Benchmark for LaOBiSe2 (P4/nmm)

### Lattice constant a
| source | value | notes |
|---|---|---|
| PBE+D3(BJ) | 4.111 Å | calculated |
| GGA-PBEsol | 4.093 Å | calculated |
| experiment | 4.157 Å | powder |

### Lattice constant c
| source | value | notes |
|---|---|---|
| PBE+D3(BJ) | 14.6 Å | calculated |
| GGA-PBEsol | 14.6 Å | calculated |
| experiment | 14.107 Å | powder |